Calculated properties

At the PBE+U level, monoclinic rubidium vanadium oxide Rb2V6O13 (space group C2/m) shows a magnetic moment per atom of 0.3 Bohr magnetons per atom.

At the GLLB-SC level, trigonal Ga4Al4P7As (space group P3m1) (under uniaxial strain of +0.5% in the [0001] direction) shows a mh* (harmonic average over directions) of 0.310 m₀.

At the r2SCAN meta-GGA level, trigonal In4GaB3N8 (space group P3m1) shows an electron effective mass m* of 0.14 m₀.

According to rev-vdW-DF2, InGa3S4 (space group P3m1) (-1% biaxial strain in the (0001) plane) has an electron effective mass m* of 0.18 m₀.

At the RPBE level, hexagonal cesium vanadium bromide CsVBr3 (space group P63/mmc) (biaxial ε∥ = +3%, (10-10) plane) (remark: not the ground state) shows a maximum local spin moment of 2.507 Bohr magnetons. Experiment gives unstrained CsVBr3 (CsNiCl3 type, P63/mmc) an ordered moment of 1.8 μB (for V, extrapolated to 0 K, neutron diffraction).

At the r2SCAN meta-GGA level, monoclinic YAlSi2O7 (space group C2) (remark: doubtful) shows a mh* (harmonic average over directions) of 2.696 m₀.

At the DFT (PBE) level, tetragonal ordered Ti0.5Hf0.5 (space group P4/mmm) shows a D(E) averaged from about 0.2 eV below to about 0.2 eV above EF of 1.635 states/eV per atom and an average vF of 3.750 10⁵ m/s.

According to AM05, tetragonal indium lithium oxide InLiO (space group P4/mmm) has a formation energy of -1.1 eV/atom.

At the DFT (PBE) level, paramelaconite (Cu4O3) shows a magnetic moment per atom of 0.1 Bohr magnetons per atom.

According to DFT (PBE), Hf3ZrN4 (space group Cmmm) (on the lattice of Hf3TiN4) has a D(E) averaged from about 0.2 eV below to about 0.2 eV above EF of 0.291 states/eV per atom.

According to DFT (PBEsol), trigonal ordered Ga0.5Al0.5Sb (space group P3m1) has a ρ of 4.883 g/cm^3, an average nearest-neighbour interatomic distance of 2.655 angstrom, a unit-cell edge length a of 4.329 angstrom, a c of 14.26 angstrom and a mean bond length between the Sb site and its 4 nearest neighbours of 2.658 angstrom.

At the vdW-DF2 level, rhombohedral gallium aluminum nitride Ga2AlN3 (space group R3) (biaxial ε∥ = +2.4%, (0001) plane) shows a theoretical energy gap of 2.2 eV. In the lab, Ga2AlN3 (alloy, P63mc) shows a band gap of 4.09 eV (film, photoluminescence peak).

At the HSE06 hybrid DFT level, trigonal hafnium platinum sulfide HfPtS4 (space group P3m1) (cell parameters taken from HfSnS4) shows a theoretical energy gap of 1.8 eV.

At the SevenNet-0 (machine-learned potential) level, PbLa2Cu2O6 (space group I4/mmm) shows an arithmetic mean of the Voigt and Reuss shear moduli of 35.74 GPa, a Young's modulus E in the Hill approximation of 98.11 GPa, a stiffness matrix element C11 of 216.6 GPa, a stiffness matrix element C12 of 87.37 GPa, a stiffness matrix element C13 of 86.91 GPa and a stiffness matrix element C33 of 199.6 GPa.

At the DFT-LDA level, delta′-dititanium nitride shows a D(E) averaged from about 0.2 eV below to about 0.2 eV above EF of 0.421 states/eV per atom.

According to revPBE, trigonal titanium(IV) oxide (TiO2) (space group P3121) has a theoretical energy gap of 3.4 eV. Measurements on TiO2 (phase not stated) find a band gap of 3.0 eV (298 K).

According to DFT-LDA, h-boron nitride (space group P63/mmc) (biaxial ε∥ = +2%, (0001) plane) has an electron effective mass m* of 0.51 m₀.

At the PET-OMat-S (machine-learned potential) level, Ti2ZnSn (space group Pmmm) (at 4.5 GPa) (remark: without LO-TO splitting) shows a highest-frequency Γ mode without LO–TO splitting of 266 cm^-1.

According to DFT (PBEsol), half-Heusler MgAuSn (3 GPa) has a V/N of 21 Å^3/atom. Experiment gives MgAuSn (F-43m) at ambient pressure a volume of 21.95 Å³/atom (diffraction).

According to DFT (PBE), Sr2ZrSnO6 (space group P4/mmm) (at 9 GPa) has a unit-cell edge length a of 4.080 angstrom, a c of 8.099 angstrom, a ρ of 5.925 g/cm^3, an average nearest-neighbour interatomic distance of 2.192 angstrom, a shortest Sn–neighbor distance in the first coordination shell of 2.004 angstrom and a largest Sn–ligand distance in the first coordination shell of 2.040 angstrom.

According to DFT (PBE), TaVO5 (space group Pm) (at 4.5 GPa) has a largest Ta–ligand distance in the first coordination shell of 2.098 angstrom and a ΔV/V of -5.495 %.

At the DFT (PBEsol) level, thortveitite-type Mg2As2O7 (space group C2/m) (-3% biaxial strain in the (010) plane) shows a ΔE vs. the undeformed cell of 9.609 meV/atom and an average in-plane stress (tensile positive) of -4.194 GPa.

At the DFT (PBE) level, tetragonal manganese iron selenide MnFeSe2 (space group P-4m2) (biaxial ε∥ = -1.2%, (001) plane) shows a D(E) averaged from about 0.2 eV below to about 0.2 eV above EF of 0.680 states/eV per atom, an average vF of 2.883 10⁵ m/s, a spin polarization ratio near the Fermi energy of 14.27 % and a maximum local spin moment of 1.867 Bohr magnetons.

According to DFT (PBEsol), trigonal scandium gallium aluminum nitride Sc2GaAlN4 (space group P3m1) (biaxial ε∥ = +1.6%, (0001) plane) has a ΔE vs. the undeformed cell of 4.474 meV/atom and an average in-plane stress (tensile positive) of 3.526 GPa.